{"compound": "4H-ZnS", "system": "initial space group P63mc, form 2", "method": "GGA-PBE", "calculated lowest direct band-gap energy E_dir [eV]": 2.052, "lab value": "band gap = 3.85 eV (4H)"}
{"compound": "alpha-CsPbBr3", "system": "[110]–[001] shear strain: +4.5%", "method": "HSE06@PBE", "calculated lowest direct band-gap energy E_dir [eV]": 1.915}
{"compound": "AgSbCl4", "space_group": "C2/m", "method": "PBE+D3(BJ)", "calculated lowest direct band-gap energy E_dir [eV]": 1.637}
{"compound": "ordered Hf0.5Zr0.5Se0.75S1.25", "system": "ultrathin sheet", "method": "HSE", "calculated lowest direct band-gap energy E_dir [eV]": 1.535}
{"compound": "Hf1 O8 Si3", "space_group": "C2/m", "system": "in the unit cell of GeSi3O8", "method": "GGA-PBEsol", "calculated lowest direct band-gap energy E_dir [eV]": 3.568}
{"compound": "cassiterite (SnO2)", "method": "GW (G₀W₀@PBE)", "calculated lowest direct band-gap energy E_dir [eV]": 1.755, "lab value": "band gap = 3.5 eV (approximate)"}
{"compound": "O4 Si1 Ti1", "space_group": "Cmmm", "system": "uniaxially strained by +2.4% along [100], zero transverse strain", "method": "GW (G₀W₀@PBE)", "calculated lowest direct band-gap energy E_dir [eV]": 2.706}
{"compound": "WSTe", "space_group": "P-3m1", "system": "-2.25% biaxial strain in the (0001) plane", "method": "PBE+D3(BJ)", "calculated lowest direct band-gap energy E_dir [eV]": 1.411}
{"compound": "In1 O7 Sc1 Si2", "space_group": "C2", "method": "HSEsol", "calculated lowest direct band-gap energy E_dir [eV]": 5.139}
{"compound": "Ga3AlO6", "space_group": "R3", "method": "revPBE", "calculated lowest direct band-gap energy E_dir [eV]": 3.492, "lab value": "Al0.5Ga1.5O3 (alloy, monoclinic beta, C2/m): band gap = 5.15 eV (film, XPS energy loss onset)"}
{"compound": "Al2PAs", "space_group": "R3m", "system": "-3.6% biaxial strain in the (11-20) plane", "method": "PBE0@PBE", "calculated lowest direct band-gap energy E_dir [eV]": 3.227}
{"compound": "InGaAl2P4", "space_group": "Pm", "method": "PBE+D3", "calculated lowest direct band-gap energy E_dir [eV]": 1.426}
{"compound": "La4Zr3O12", "space_group": "R-3", "system": "+0.5% biaxial strain in the (0001) plane", "method": "GGA-PBEsol", "calculated lowest direct band-gap energy E_dir [eV]": 3.829}
{"compound": "MgCd2Zn2O5", "space_group": "R3m", "method": "optB88-vdW", "remark": "doubtful: the gap is so narrow that the bands may be crossed or inverted", "calculated lowest direct band-gap energy E_dir [eV]": 0.116}
{"compound": "ordered MgS0.25Se0.25Te0.5", "space_group": "R3m", "method": "LAK", "calculated lowest direct band-gap energy E_dir [eV]": 2.358}
{"compound": "ordered In0.5Ga0.5N", "space_group": "P-4m2", "method": "PBE0", "calculated lowest direct band-gap energy E_dir [eV]": 1.953, "lab value": "In0.5Ga0.5N (alloy, wurtzite, P63mc): band gap = 1.75 eV (film, 295 K, optical absorption)"}
{"compound": "ordered Al0.25Ga0.75Te0.375Se0.375S0.25", "space_group": "Pm", "system": "at p = 1.5 GPa", "method": "GLLB-SC", "calculated lowest direct band-gap energy E_dir [eV]": 1.557}
{"compound": "TiSiC2", "space_group": "R3m", "method": "GW (G₀W₀@PBE)", "calculated lowest direct band-gap energy E_dir [eV]": 2.004}
{"compound": "ordered W0.5Mo0.5S1.5Se0.5", "space_group": "P3m1", "method": "GFN1-xTB (tight binding)", "remark": "doubtful: it relaxed to a cell whose proportions differ from the given one's by over 8%", "calculated lowest direct band-gap energy E_dir [eV]": 0.321}
{"compound": "Mg2 O6 Si1 Ti1", "space_group": "R3", "system": "at p = 3 GPa", "method": "GW (G₀W₀@PBE)", "calculated lowest direct band-gap energy E_dir [eV]": 5.833}
{"compound": "B1 PbS", "method": "WC", "calculated lowest direct band-gap energy E_dir [eV]": 0.165, "lab value": "smallest direct gap = 0.41 eV (rocksalt, 300 K)"}
{"compound": "H6 Lu1 O6 Y1", "space_group": "P-6", "method": "HSE", "calculated lowest direct band-gap energy E_dir [eV]": 5.643}
{"compound": "cuprite (Cu2O)", "system": "-1.5% [111] uniaxial strain", "method": "GGA-PBE", "calculated lowest direct band-gap energy E_dir [eV]": 0.406, "lab value": "unstrained Cu2O (Pn-3m): band gap = 2.17 eV (0 K)"}
{"compound": "α-quartz SiO2", "space_group": "P3121", "system": "-2% uniaxial strain along [0001]", "method": "GGA-PBEsol", "calculated lowest direct band-gap energy E_dir [eV]": 6.019, "lab value": "unstrained SiO2 (P42/mnm): optical gap = 8.75 eV (single crystal, 290 K, optical absorption threshold)"}